Calculated properties

GaAlS2Se in Cm was studied in r2SCAN meta-GGA (remark: without LO-TO splitting), where its highest-frequency Γ mode without LO–TO splitting equals 498 1/cm.
Within PET-OMat-S (machine-learned potential), Pb₃Sn₂SeTe₄ in R3̄m is found to have a V/N of 33 Å³/atom.
Within DFT (PBEsol), ScSbO₄ in I4₁/a is found to have a CBM effective mass of 0.42 m_0.
Within r2SCAN+rVV10, Cd₃HgMn₂Te₆ in P3m1 (lattice fixed to that of Cd₃HgZn₂Te₆) is found to have a net magnetization of 0.8 μB per atom.
Ti2CrH2 in I4/mmm was studied in r2SCAN+rVV10, where its N(E) within ~0.2 eV of E_F equals 0.604 states/eV per atom.
Within DFT (PBEsol), Pt₅InGe in P4/mmm is found to have a N(E) within ~0.2 eV of E_F of 0.464 states/eV per atom, a Hill shear modulus of 73.37 GPa, an E_Hill of 197.9 GPa, a C11 of 292.8 GPa, a C12 of 197.4 GPa and a C13 of 173.3 GPa.
ordered Mg₀.₂₅Cd₀.₇₅O in P4̄3m was studied in r2SCAN meta-GGA, where its V/N equals 15 Å³/atom.
Within r2SCAN meta-GGA, LaAuS₂O in P2₁ is found to have a maximum phonon frequency at Γ (simulation cell) of 505.2 1/cm.
B3 BeSe was studied in DSH, where its theoretical energy band gap equals 4.1 eV. Experiment gives it a band gap of 4.3 eV (adamantine, 300 K).
Within HSE06 hybrid DFT, Bi₂OS₂ in Ibam (+4.5% [100]/[001] shear strain) is found to have a theoretical lowest direct band-gap energy E_dir of 2.313 eV. Experimentally, unstrained Bi2OS2 (tetragonal layered, CeOBiS2 type, P4/nmm) has a band gap of 0.99 eV (powder, diffuse reflectance).
Within PET-MAD-S 1.6 (machine-learned potential), Ca2Y4PtAu5 in I4/mmm is found to have a maximum phonon frequency at Γ (simulation cell) of 195.4 1/cm and an energy relative to the composition-weighted average of CaY₂Au₃ and CaY₂Pt₃ in their P4/mmm forms of -14.63 meV atom⁻¹.
Zr₃Ti₃Si₂P in P6̄2m was studied in PET-OMat-S (machine-learned potential), where its compression modulus equals 138 GPa.
Within RS-DDH, SrPbF6 in R-3m (on the lattice of SrGeF6) is found to have a theoretical energy band gap of 7.4 eV.
CrB2 in R-3m was studied in DFT (PBEsol) (remark: without LO-TO splitting), where its highest-frequency Γ mode without LO–TO splitting equals 1061 1/cm.
Rb₃AuC₄N₄ in R3c was studied in GW (G₀W₀@r2SCAN), where its theoretical energy band gap equals 6.8 eV.
Within r2SCAN+rVV10, ZnCu₃O₄ in Pmm2 is found to have a crystallographic density D_x of 6.326 g cm⁻³, an average nearest-neighbor distance ⟨d_NN⟩ of 1.930 Å, a lattice parameter a of 3.927 Å, a lattice parameter b of 6.664 Å, a lattice parameter c of 3.210 Å and an avg. NN distance at the Cu site (4 neighbors) of 1.954 Å.